We ran PBEsol on Pd6AgAu3Sn2 (Cm) and found that its V/N is 16.2 Å³ per atom. We ran rVV10 on N2Se3O (Cc) (remark: doubtful: two programs disagree under rVV10) and found that its V/N is 19.7 Å³ per atom. We ran HSE06 on Y2Sc2AlN5 (R3m) (uniaxial [1-100] strain of -2%) and found that its V/N is 11.8 Å³ per atom. When RbCsAg2Te2 (C2/m) is calculated with PET-OMAD-S (machine-learned potential), the V/N is 34.8 Å³ per atom. When LaIrSiN (P4/nmm) is calculated with OFR2, the V/N is 16.4 Å³ per atom. When In2Ga2AsSbP2 (Pm) (at 2 GPa) is calculated with PET-OMAD-S (machine-learned potential), the V/N is 24.5 Å³ per atom. When RbAlBr6 (P1) is calculated with r2SCAN, the V/N is 39.4 Å³ per atom. We ran MACE-MPA-0 (machine-learned potential) on Ti3Mo3Ge2Si (P-62m) and found that its V/N is 15.6 Å³ per atom. We ran PBEsol on PbV2O6 (C2/m) and found that its V/N is 15.7 Å³ per atom. When CsKH2Br4 (I422) is calculated with PBEsol, the V/N is 30.9 Å³ per atom. When Sr2MnO3 (Immm) is calculated with PBEsol, the V/N is 14.2 Å³ per atom. When Na2AlInH8 (Amm2) is calculated with r2SCAN+D3(BJ)-ATM, the V/N is 13.7 Å³ per atom. When In4Al2As3Sb3 (P3m1) is calculated with PBEsol, the V/N is 29.5 Å³ per atom. When Cs2LiScCl6 (R-3m) at ambient pressure is measured, the volume is 27.66 Å³/atom (diffraction). We ran rev-vdW-DF2 on Cs2LiScCl6 (Fm-3m) (1 GPa) and found that its V/N is 26.0 Å³ per atom. Measurements on PbSe (Fm-3m) find a volume of 28.45 Å³/atom (120 K, diffraction). We ran PET-MAD-S 1.6 (machine-learned potential) on rock-salt PbSe (Fm-3m) and found that its V/N is 29.6 Å³ per atom. We ran HSE06 on Pt5In (P-62m) (+0.8% equibiaxial strain in (0001)) and found that its V/N is 15.9 Å³ per atom.